DFT results

GGA-PBEsol predicts that TlNiGaF6 [#149] has a volume of 15.9 Å³ per atom.
MACE-MPA-0 (machine-learned potential) gives Mn3Ta5 [#123] a volume of 15.3 Å³ per atom.
PET-OMat-S (machine-learned potential) predicts that Ga5NSb4 [#44] has a volume of 25.5 Å³ per atom.
r²SCAN gives In6AlSb7 [#160] (ε_[0001] = +1%, uniaxial) a volume of 34.6 Å³ per atom.
MACE-MPA-0 (machine-learned potential) gives Sn2Cd2S3Se [Pmm2] a volume of 30.7 Å³ per atom.
r²SCAN gives In2Si2O7 [C2/m] (at 10 GPa) a volume of 11.4 Å³ per atom. Experimentally, In2Si2O7 (C2/m) at ambient pressure has a volume of 11.89 Å³/atom (300 K, diffraction).
PET-MAD-S 1.6 (machine-learned potential) predicts that La3Cu [Pnma] (+1.5% biaxial strain in the (001) plane) has a volume of 30.8 Å³ per atom.
rVV10 gives Ni7Ge [P-6m2] a volume of 11.4 Å³ per atom.
BEEF-vdW predicts that AgCuHgSnTe4 [#82] has a volume of 34.1 Å³ per atom.
LDA predicts that Ga2Al2N3As [Cm] has a volume of 13.2 Å³ per atom.
PET-MAD-S 1.6 (machine-learned potential) predicts that Ta2GaC MAX phase [P63/mmc] has a volume of 14.1 Å³ per atom.
r²SCAN predicts that BaGe4O9 (barium tetragermanate) [#150] (-0.8% (11-20) biaxial strain) has a volume of 13.2 Å³ per atom. Experiment gives unstrained BaGe4O9 (P3) a volume of 13.17 Å³/atom (diffraction).
GGA-PBEsol gives Au2In2Te3S [#5] a volume of 29.5 Å³ per atom.
SOGGA predicts that RbAg3F6 [Cmmm] has a volume of 16.6 Å³ per atom.
GGA-PBEsol gives K2BaMnV2O8 [#164] (-1% (11-20) biaxial strain) a volume of 14.2 Å³ per atom. In experiments on unstrained K2BaMnV2O8 (P-3m1), the volume is 15.02 Å³/atom (293 K, diffraction).
rev-vdW-DF2 predicts that S [Cmcm] (at 4.5 GPa) has a volume of 20.0 Å³ per atom. In experiments on S (Fddd) at ambient pressure, the volume is 25.76 Å³/atom (298 K, diffraction).
PET-OMat-S (machine-learned potential) gives ScAgV2O7 [#5] (ε_[100] = -2.4%, uniaxial) a volume of 14.3 Å³ per atom.
GGA-PBEsol gives PbMg4S3Se2 [#107] a volume of 21.4 Å³ per atom.
r²SCAN predicts that MgHg2ZnTe4 [#160] has a volume of 33.3 Å³ per atom.
r²SCAN gives Fe8Rh3Pd2Ni3 [#38] (remark: doubtful: it relaxed to a cell whose proportions differ from the given one's by over 8%) a volume of 12.8 Å³ per atom.
PET-OMat-S+D3(BJ) (machine-learned potential) predicts that C2H6Zn [#14] (remark: doubtful: it relaxed to a cell whose proportions differ from the given one's by over 8%) has a volume of 9.7 Å³ per atom. Experiment gives C2H6Zn (P21/c) a volume of 10.61 Å³/atom (150 K, diffraction).
GGA-PBEsol predicts that Co2MnAl4 [#107] (remark: not the ground state; doubtful) has a volume of 12.6 Å³ per atom.
GGA-PBEsol predicts that Pt4SiGe [#31] has a volume of 14.9 Å³ per atom.
r²SCAN predicts that Cd6S2SeTe3 [P3m1] has a volume of 30.8 Å³ per atom.
r²SCAN predicts that HfZrTi2Si8 [#6] (+1.6% (100) biaxial strain) has a volume of 15.8 Å³ per atom.
MS1 predicts that ScAgCuAl [#216] has a volume of 16.2 Å³ per atom.
r²SCAN+SOC gives InGa2 [I4/mmm] (+2% biaxial strain in the (001) plane) (remark: doubtful: the k-mesh, or the interpolation on it, may be too coarse) a volume of 21.4 Å³ per atom.
HSE predicts that SiTe2 (silicon ditelluride) [#140] has a volume of 25.9 Å³ per atom.
MEAM (force field) predicts that CoFe5 [#38] (ε_[100] = +2.4%, uniaxial) has a volume of 11.8 Å³ per atom.
r²SCAN predicts that ZrSiO4 [I41/amd] (+1% biaxial strain in the (110) plane) has a volume of 11.0 Å³ per atom. Experimentally, unstrained ZrSiO4 (I41/amd) has a volume of 10.95 Å³/atom (diffraction).
GGA-PBEsol gives LaNiGa3 [#107] (ε_[001] = +1.5%, uniaxial) a volume of 18.3 Å³ per atom.
HSE gives PtNiCu3Al5 [P4mm] a volume of 13.2 Å³ per atom.